Calculated properties

When UNiP2 in P4/nmm is calculated with PET-OMat-S (machine-learned potential), the volume is 15.8 Å³ per atom.

We ran PBEsol on W7Co6 in R-3m and found that its volume is 12.9 Å³ per atom.

We ran r²SCAN on Ti3C2 in R-3m (at 5 GPa) and found that its volume is 11.8 Å³ per atom.

When CsRbBi2O5 in P1 is calculated with PBEsol, the volume is 22.7 Å³ per atom.

We ran SCAN on KGaSiS4 in I-4 and found that its volume is 24.8 Å³ per atom.

When hcp nickel in P63/mmc (-1.5% uniaxial strain along [0001]) is calculated with MEAM (force field), the volume is 10.8 Å³ per atom. In experiments on unstrained Ni (Fm-3m), the volume is 10.94 Å³/atom (293 K, diffraction).

When YCr2AlO6 in R3 (R3 order with 12% unlike pairs) is calculated with r²SCAN (remark: not the ground state), the volume is 10.3 Å³ per atom.

We ran PBEsol on Ag3AsO4 in P-43n (at 2 GPa) and found that its volume is 13.8 Å³ per atom. Experimentally, Ag3AsO4 (P-43n) at ambient pressure has a volume of 14.31 Å³/atom (diffraction).

We ran r²SCAN on LiNbPt2 in P4/mmm and found that its volume is 14.6 Å³ per atom.

When In2Sn in Fm-3m is calculated with PET-OMat-S (machine-learned potential), the volume is 32.1 Å³ per atom.

When NbWAl6 in C2/m is calculated with MACE-MPA-0 (machine-learned potential), the volume is 14.8 Å³ per atom.

When Ga3Al2N4Sb in Cm is calculated with PBEsol, the volume is 13.3 Å³ per atom.

When rock-salt germanium(II) sulfide is calculated with PET-MAD-S 1.6 (machine-learned potential), the volume is 19.9 Å³ per atom. As measured, GeS (Pnma) has a volume of 20.48 Å³/atom (diffraction).

When Au2CoGeS4 in Pmn21 (no spin) is calculated with r²SCAN, the volume is 20.2 Å³ per atom.

When Ti4NiRh in P4/mmm (-1% biaxial strain in the (001) plane) is calculated with PET-OMAD-S (machine-learned potential), the volume is 14.4 Å³ per atom.

We ran HSE06 on MnCo3Pt2Ni2 in P-4m2 (at 12 GPa) and found that its volume is 12.2 Å³ per atom.

We ran SevenNet-0 (machine-learned potential) on YZnAl4 in F-43m and found that its volume is 19.1 Å³ per atom.

We ran r2SCAN+D3(BJ) on ZrSPo in Pnma and found that its volume is 28.4 Å³ per atom.

We ran r²SCAN on Ti2HfVN4 in R3m (+3% biaxial strain in the (0001) plane) and found that its volume is 10.2 Å³ per atom.

When AgCu3Ga3 in I4mm is calculated with HSE06, the volume is 14.6 Å³ per atom.

We ran r²SCAN on ScMnFe2C in P4/mmm (remark: doubtful) and found that its volume is 12.9 Å³ per atom.

When HfGeSi2O8 in I-4m2 is calculated with SevenNet-l3i5+D3(BJ) (machine-learned potential), the volume is 10.2 Å³ per atom.

When In7GaSe4S4 in P3m1 (-1.5% biaxial strain in the (0001) plane) is calculated with rev-vdW-DF2, the volume is 27.1 Å³ per atom.

When In5N3As2 in R3m is calculated with PBEsol, the volume is 19.9 Å³ per atom.

We ran PET-OMat-S (machine-learned potential) on TaRhPtZn in I-4m2 and found that its volume is 15.2 Å³ per atom.

We ran MACE-MPA-0 (machine-learned potential) on AgCu3Al3 in I4mm and found that its volume is 14.2 Å³ per atom.

When CaMnF6 in Fm-3m is calculated with r²SCAN, the volume is 16.6 Å³ per atom.

When IrCuAl2 in Cmme (at 3 GPa) is calculated with HSE06, the volume is 13.1 Å³ per atom.

When Ti4Pt5Pd in P4/mmm is calculated with r2SCAN+SOC, the volume is 15.2 Å³ per atom.

When ordered Tl2Se2.5Te0.5 in I4/m is calculated with r²SCAN, the volume is 28.0 Å³ per atom.

We ran r2SCAN+rVV10 on CaSnBr4 in C2/m and found that its volume is 33.1 Å³ per atom.

When Sr2MgAsPO8 in R3m is calculated with MACE-MPA-0 (machine-learned potential), the volume is 13.1 Å³ per atom.